V_S (q = 0) in Tl₃SbS₃ (#160) was studied in r2SCAN, where its M_tot(with vacancy) − M_tot(pristine) equals 0.00 μ_B.
naldrettite (Pd₂Sb) was studied in r2SCAN, where its mean formation energy of a set of vacancies equals 0.76 eV.
K2MgCl4 (I4/mmm) was studied in r2SCAN+rVV10, where its separation between the STH level and the top of the valence band equals 2.87 eV, its self-trapped hole (STH) binding energy equals 1.03 eV and its hole polaron hopping barrier equals 0.191 eV.
rocksalt zirconium nitride (#225) was studied in RPA on RPBE's orbitals, for r2SCAN's lowest face, where its E_surf (RPA) equals 1.87 J/m2.
ZnHfF6 (R-3) was studied in r2SCAN+rVV10, where its shear modulus equals 27 GPa and its E-modulus equals 61 GPa.
Within RPBE, a (111) slab of fcc nickel is found to have a RPBE adsorption energy of COOH of -0.49 eV, a RPBE adsorption energy of HCOO of -0.86 eV and a ΔE_COOH* − ΔE_HCOO* calculated with RPBE of 0.367 eV.
Within r2SCAN, SrNi₃ (#166) (remark: the magnetic order is undecided) is found to have a net magnetic moment μ of 0.27 μ_B/atom.
kappa-phase Hf₉W₄B was studied in r2SCAN, where its shear modulus equals 77 GPa and its E-modulus equals 199 GPa.
V_Te (q = 0) in LiBiGe₃Te₅ (#160) (Te-rich regime) was studied in r2SCAN, where its formation energy E_f equals 1.58 eV.
Within r2SCAN+rVV10, a (121) slab of NaSbBr₄ (#13) is found to have a surface energy per unit area of 0.19 J/m2.
ZrTi2Ge (P42/n) was studied in r2SCAN, where its shear modulus equals 61 GPa and its E-modulus equals 157 GPa.
YNiGa₂ (#63) was studied in r2SCAN, where its volume equals 17.1 A^3/atom. Measurements on it find a volume of 17.18 Å³/atom (diffraction).
A single nitrogen impurity atom in HfTa₂C₂ (#71) was studied in r2SCAN, where its heat of solution of nitrogen on the carbon sublattice equals -2.75 eV, its ΔH_sol(N on C site) at saturation equals 1.03 eV and its misfit volume of substitutional nitrogen on the carbon sublattice equals -1.9 Å³.
LaCuIn₄ (#63) was studied in r2SCAN, where its ΔHf equals -0.42 eV per atom.
Within r2SCAN, the (10-3) surface of HfSe2S (P21/m) (remark: perhaps lowered by a distortion) is found to have a surface energy per unit area of 0.11 J/m2.
Bi₇NbSi₈O₂₈ (#1) was studied in HSEsol, where its volume equals 13.0 A^3/atom.
A (203) slab of Pt₂Cu (#62) (slab: large) was studied in r2SCAN, where its energy of hydrogen adsorption with the regularized-restored SCAN (r²SCAN) functional equals -0.81 eV, its E_ads of OOH (r2SCAN) equals 2.86 eV and its r²SCAN adsorption energy difference ΔE_H − ΔE_OOH equals -3.67 eV.
Ta₂SiC (#194) (partner: Cu(111), face: (0 0 1)) was studied in r2SCAN, where its W_adh with Cu(111) (DFT, r²SCAN) equals 3.81 J/m2.
Within r2SCAN+rVV10, Cs₄CaF₆ (#167) is found to have a net magnetic moment μ of 0.00 μ_B/atom.
YCu₄Al₂ (#139) was studied in r2SCAN, where its volume equals 14.7 A^3/atom.
Within a learned potential, harmonic, on a structure that the potential relaxed and DFT didn't, Mg₈Cd₁₆Zn₇MnSe₃₂ (#82) (element: Mn) is found to have a minimum optical mode frequency at Γ from a machine-learning force field (MLFF, imaginary modes negative) of 39 cm-1, a ML-potential frequency of the top Gamma-point phonon excluding the LO shift of 316 cm-1, a lowest vibrational wavenumber among modes that double the unit cell (machine-learned force field, negative when imaginary) of 26 cm-1, a most negative phonon frequency (MLIP, 0 if no imaginary modes) of 0 cm-1, a maximum phonon frequency (machine-learning potential) of 318 cm-1 and a MLIP-predicted mean phonon wavenumber of 153 cm-1.
Ca2NiGe2 (C2/m) was studied in PBEsol, where its volume equals 20.1 A^3/atom.
Within LDA, BaSnSi₃O₉ (#188) is found to have a volume of 13.5 A^3/atom. When it is measured, the volume is 13.77 Å³/atom (diffraction).
Within HSE06, NaTbP2S6 (P-1) (remark: 4f levels left out) is found to have a calculated bandgap of 3.55 eV.
TlCu₇Ga₈O₁₆ (#1) was studied in HSE06, where its calculated bandgap equals 2.17 eV.
Within r2SCAN+rVV10, Er₄Sb₃ (#220) (remark: 4f moments left out) is found to have a net magnetic moment μ of 0.00 μ_B/atom.
Within the study of doping limits (r2SCAN, against HSE06's band edges), orthorhombic lanthanum borate is found to have an n-type doping limit below the conduction band minimum of 1.23 eV.
Within r2SCAN, CuSi₂₃O₄₈ (#1) is found to have a ΔHf of -2.85 eV per atom.
In₇Te₁₀ (#155) was studied in DD-RSH-CAM with spin-orbit coupling, where its calculated bandgap equals 1.81 eV.
A (10-12) slab of CaIn₂ (#194) was studied in r2SCAN (remark: on (10−12), next to Ca and In), where its kinetic barrier to dissociation of surface-bound N₂ with the r2SCAN meta-GGA equals 2.13 eV, its DFT-r2SCAN reaction barrier for N₂ dissociation starting from the free molecule and clean surface equals 1.83 eV and its r2SCAN transition-state energy for N₂ dissociation equals 1.830 eV.
Within r2SCAN, PrBi₇Ti₆O₂₄ (#1) is found to have a bulk modulus B0 of 89 GPa.
Within HSE06, rhombohedral BTO is found to have a calculated smallest direct gap of 4.51 eV, a density of 5.98 g/cm3 and a formation energy with respect to competing phases of -29 meV/atom. In the lab, BaTiO3 (P4mm) shows a density of 5.9 g/cm³ (single crystal, given as specific gravity). In the lab, BaTiO3 (tetragonal, P4mm) shows a smallest direct gap of 3.05 eV (single crystal, 298 K, from k^2 extrapolation, optical absorption edge).